WC gives a freestanding sheet of 2H-tantalum disulphide (P6_3/mmc) (2-layer stack) a work function of 6.03 eV. Experimentally, TaS2 (P63/mmc) has a work function of 5.6 eV.
r2SCAN gives the (001) facet of tungsten molybdenum silicide (W2MoSi6) (C222) (d_slab = 13.2 Å) a work function of 4.21 eV.
PBEsol gives the (100) facet of nickel palladium silicide (NiPdSi2) (P2_1) (d_slab = 13.5 Å) a work function of 4.88 eV.
PBE predicts that the (11-20) facet of gallium monoarsenide (GaAs) (P6_3/mmc) (d_slab = 3.8 Å) has a work function of 5.38 eV. In the lab, GaAs (zincblende, F-43m) shows a work function of 4.71 eV.
LDA predicts that a freestanding sheet of Sn2GeTe4Se2 has a work function of 5.53 eV.
LDA gives a freestanding sheet of platinum telluride (PtTe) (R-3m) (2-layer stack) a work function of 4.78 eV.
r2SCAN gives the (100) surface of WTiO4 (I-4m2) (7.9 Å film) a work function of 4.00 eV.
rev-vdW-DF2 predicts that a freestanding sheet of 1T-iron dichloride (1L) has a work function of 5.69 eV.